Calculated properties

PBEsol gives Ta3WO8 (tantalum tungsten oxide) (P2/m) an E_f of -2.5 eV/atom. PBEsol predicts that Ti6ZnAlC2 (titanium zinc aluminum carbide) (P4/mmm) has an E_f of -0.6 eV/atom. r2SCAN+D3(BJ) gives TaWS3Se (P3m1) an average DOS within approximately ±0.2 eV of the Fermi level of 0.409 states/eV per atom. PET-OMat-S (machine-learned potential) gives Fe2Co2Pd3 intermetallic (I4mm) (remark: without LO-TO splitting) a maximum zone-center phonon frequency (no LO-TO splitting) of 248 cm-1. Measurements on unstrained ZnS (F-43m) find a highest zone-centre phonon of 277 cm⁻¹ (Raman scattering at room temperature). PBEsol gives 4H-ZnS (P63mc) (-0.75% (0001) biaxial strain) (remark: without LO-TO splitting) a maximum zone-center phonon frequency (no LO-TO splitting) of 341 cm-1. PBE predicts that ZrTiN2 (zirconium titanium nitride) (R-3m) has an average DOS within approximately ±0.2 eV of the Fermi level of 0.407 states/eV per atom and an average band velocity magnitude at EF of 6.579 10⁵ m/s. PBE gives CaFCl (P63/mmc) a theoretical Eg (direct) of 5.546 eV. HSEsol predicts that cubic PbTiO3 has a theoretical Eg (direct) of 2.695 eV. MACE-MPA-0 (machine-learned potential) gives Pt3NiAl4 intermetallic (R3) a cell volume per atom of 14 Å³ per atom. PBEsol gives TaNbSe5 (tantalum niobium selenide) (Amm2) (under 1.5 GPa) a lattice parameter a of 4.934 Å, a unit-cell parameter b of 5.070 Å, a cell length c of 15.07 Å, a D_calc of 5.888 g cm⁻³, an average nearest-neighbor distance ⟨dNN⟩ of 2.478 Å and a shortest Se–X distance (X in the first shell) of 2.444 Å. PBE gives Cu2InScO4 (copper indium scandium oxide) (P-3m1) (+0.75% (11-20) biaxial strain) a strain perpendicular to the (11-20) plane of -0.654 %. PBEsol gives La4LuSc3O12 (lanthanum lutetium scandium oxide) (P-1) (shear strain of +3% between the [010] and [100] directions) an electron effective mass of 1.37 mₑ. HSE03 gives VPO5 (C2/m) a theoretical band-gap energy of 3.0 eV. PBE gives TaWN2 (tantalum tungsten nitride) (Imm2) (+1.5% biaxial strain parallel to (001), zero out-of-plane strain) an average nearest-neighbor distance ⟨dNN⟩ of 2.222 Å, a shortest Ta–X distance (X in the first shell) of 2.239 Å and a largest Ta–ligand distance in the first coordination shell of 2.242 Å. vdW-DF-cx predicts that PdAu intermetallic (R-3m) (+0.5% (0001) biaxial strain) has a cell volume per atom of 16 Å³ per atom. LDA (VWN) gives Ti3CN2 (Cmmm) a theoretical band-gap energy of 0.0 eV.